## tetragonal SnAuNi$_2$ in P4/mmm, +3.6% (001) biaxial strain
PBE results
lattice constant a: 4.284 Å
lattice constant c: 3.300 Å
density: 11.87 g/cm³
mean distance to the nearest neighbour: 2.704 Å
shortest distance from Au to its first shell of neighbours: 2.704 Å
longest distance from Au to its first shell of neighbours: 3.029 Å

## MoGeSi in I4mm, +2% biaxial strain in the (001) plane, other dimensions held
LDA (VWN) results
remark: doubtful
density of states within about 0.2 eV of the Fermi level: 0.132 states/eV per atom

## trigonal ordered LiCl$_{0.5}$Br$_{0.5}$ in P3m1, -1% (0001) biaxial strain
revPBE+D3(BJ) results
lowest optical phonon at the zone centre (negative if imaginary): 53.07 cm⁻¹
mean electronic relative permittivity: 2.665

## tetragonal Ti$_2$SnPb$_3$O$_9$ in P4/mmm
PBE results
lowest optical phonon at the zone centre (negative if imaginary): -210.2 cm⁻¹

## LaI3 in P63/m
HSE06 results
calculated band gap: 3.10 eV
expt.: LaI3 (Cmcm): band gap = 3.3 eV

## Nb5P6 in P63/mcm, -1.5% biaxial strain in the (0001) plane
PBE results
density of states within about 0.4 eV of the Fermi level: 0.457 states/eV per atom

## monoclinic barium gallate in Cc, same cell size and shape as PbGa$_2$O$_4$
LDA results
calculated band gap: 2.96 eV

## tetragonal NbTiCa$_2$O$_6$ in P4/mmm
MACE-MPA-0 (machine-learned potential) results
volume: 12.5 Å³/atom

## rhombohedral Ge$_3$Si$_5$C$_5$Sn$_3$ in R3m
PET-OMat-S (machine-learned potential) results
elastic constant C44: 60.74 GPa
Poisson's ratio (Hill average): 0.245
Vickers hardness (empirical estimate): 9.466 GPa
longitudinal speed of sound in a polycrystal: 6.198 km/s
transverse speed of sound in a polycrystal: 3.601 km/s
elastic Debye temperature: 466.1 K

## MgCd2ZnO4 in Pm
HSE06@PBE results
calculated band gap: 1.90 eV

## trigonal ordered GaTe$_{0.5}$Se$_{0.5}$ in P3m1, +0.8% (0001) biaxial strain
PBE+D3(BJ) results
remark: without LO-TO splitting
top optical phonon: 290 cm-1

## W3Ag in P2/m, -1% uniaxial strain along [010]
r2SCAN results
density of states within about 0.2 eV of the Fermi level: 0.600 states/eV per atom

## trigonal Zn$_2$HgCdSe$_4$ in P3m1, P3m1-ordered, unlike-pair fraction 10%
HSEsol results
calculated band gap: 0.96 eV

## 3R-RhCuO$_2$
r2SCAN results
hole mass (harmonic mean over directions): 2.171 m_e

## tetragonal ReMoS$_6$ in P4/m, under 4 GPa
PBEsol results
volume: 19.6 Å³/atom

## orthorhombic TiSnBa$_2$O$_6$ in Pmm2
PBE+U results
calculated smallest direct gap: 2.093 eV